First-principles data

HfZrGe2O8 [C222] / PBE / θD from elastic constants 444.3 K
Co2RuO4 [Imma], +2% uniaxial strain along [010] / PBE / density of states within about 0.4 eV of the Fermi energy 0.552 states/eV per atom / spin polarization ratio near the Fermi energy -12.93 % / highest spin magnetic moment among all atomic sites 2.149 Bohr magnetons / strain-induced change in total energy 2.515 meV/atom / σ_uniaxial (tensile > 0) 4.010 GPa
MnBr2, isolated sheet, both in-plane lattice constants changed by +0.5% / PBE / magnetization M 1.7 μB/atom
rhombohedral TiInO3 [R3c, no. 161] / r2SCAN / density of states within about 0.2 eV of the Fermi energy 0.583 states/eV per atom
Zn5S2Se2Te [Imm2] / HSE06@PBE / calculated Eg (direct) 1.872 eV
cubic BaZrO3, -1% axial strain in the [111] direction / HSE06@PBE / calculated bandgap 4.9 eV [experimental value: unstrained BaZrO3 (cubic perovskite, Pm-3m): band gap 5.3 eV]
L10 PdMn / PBEsol (remark: not the ground state) / density of states within about 0.2 eV of the Fermi energy 0.359 states/eV per atom / avg. Fermi velocity vF 6.422 10⁵ m/s / spin polarization ratio near the Fermi energy -30.35 % / highest spin magnetic moment among all atomic sites 4.238 Bohr magnetons [experimental value: PdMn (CuAuI type, P4/mmm): ordered moment 4.4 μB (for Mn, 298 K, neutron diffraction)]
rhombohedral Sc3Al2N5 [R-3m, no. 166], (0001) in-plane biaxial strain of -3% / PBEsol / average volume per atom 10 A^3/atom
tetragonal PbTiO2Te [P4mm, no. 99] / PBEsol / average electron effective mass 0.57 mₑ
TiSiO4 [I41md] / PBE / reciprocal of the direction-averaged inverse hole effective mass 1.657 mₑ
orthorhombic Sc2InN3 [Immm, no. 71], at p = 4 GPa / HSEsol / calculated Eg (direct) 2.814 eV
rhombohedral KNbO3 [R3m], +0.8% biaxial strain in the (0001) plane / PBE / lowest ω_opt(Γ) (< 0 if imaginary) 166.3 1/cm
rhombohedral BeZnS2 [R3m, no. 160], (0001) in-plane biaxial strain of +1% / PBEsol / average volume per atom 17 A^3/atom
monoclinic SnGeSi4N8 [Pm, no. 6] / HSE06@PBE / calculated Eg (direct) 4.193 eV
Ti10CuSn6 [P-31m] / PBEsol / density of states within about 0.4 eV of the Fermi energy 0.973 states/eV per atom
cubic perovskite CaTiO3 / PBEsol / average volume per atom 11 A^3/atom [experimental value: CaTiO3 (Pnma): volume 11.17 Å³/atom (diffraction)]
orthorhombic Fe4CoNi [Amm2, no. 38] / PBE / average volume per atom 12 A^3/atom
trigonal GaAlAs2 [P3m1, no. 156], (0001) in-plane biaxial strain of -0.8% / GFN1-xTB (tight binding) / strain-induced change in total energy 1.245 meV/atom / direction-averaged in-plane stress σip (positive for tension) -1.113 GPa
monoclinic Cu2CdSnO4 [C2/m, no. 12], (001) in-plane biaxial strain of -0.75% / HSEsol / calculated Eg (direct) 1.826 eV
CsPbClBr2 [P4/mmm] / LDA / ΔEf -1.6 eV/atom
trigonal TaSiC2 [P3m1, no. 156] / SevenNet-0 (machine-learned potential) / average volume per atom 12 A^3/atom
Co2SiGe [P4/mmm] / LDA (VWN) / density of states within about 0.2 eV of the Fermi energy 0.955 states/eV per atom / avg. Fermi velocity vF 2.734 10⁵ m/s / spin polarization ratio near the Fermi energy -46.83 % / highest spin magnetic moment among all atomic sites 0.483 Bohr magnetons
Sn3S4Se2 [P-3m1], -1.5% biaxial strain in the (0001) plane / PBE+D3(BJ) / reciprocal of the direction-averaged inverse hole effective mass 0.523 mₑ
hexagonal MgGeN2 [P-6m2, no. 187] / PBEsol (remark: doubtful) / density of states within about 0.2 eV of the Fermi energy 0.085 states/eV per atom
orthorhombic RbKAl2Br8 [Cmmm, no. 65] / rVV10 / ΔEf -1.5 eV/atom
InGaSbAs [R3m] / PBE / ρ 5.263 g/cm³ / nearest-neighbor distance averaged over all atoms 2.654 Å / a 4.384 Å / c-axis lattice parameter 21.68 Å / mean distance between the antimony site and the 4 closest atoms 2.759 Å
orthorhombic WCrGe2Si2 [Amm2, no. 38], (100) in-plane biaxial strain of -1% / r2SCAN (remark: doubtful) / density of states within about 0.2 eV of the Fermi energy 0.096 states/eV per atom
AgMg [R-3m] / EAM (force field) (remark: doubtful: it relaxed to a cell whose proportions differ from the given one's by over 8%) / C44 15.32 GPa / VRH Poisson's ratio 0.363 / longitudinal acoustic velocity (polycrystalline average) 4.002 km/s / S-wave velocity of the polycrystalline material 1.858 km/s / θD from elastic constants 231.6 K
rhombohedral PbGeBr2I2 [R-3m, no. 166], keeping the PbGeCl2I2 lattice / optB88-vdW / calculated bandgap 1.3 eV
wurtzite CdTe / PBEsol+D3 / calculated bandgap 0.9 eV [experimental value: CdTe (P63mc): band gap 1.47 eV (film, UV-Vis absorption)]
tetragonal PbHfO2S [P4/mmm, no. 123] / PBEsol / ΔEf -2.0 eV/atom
tetragonal K2TiMoO6 [P4/mmm, no. 123], at p = 10 GPa / r2SCAN / calculated bandgap 0.0 eV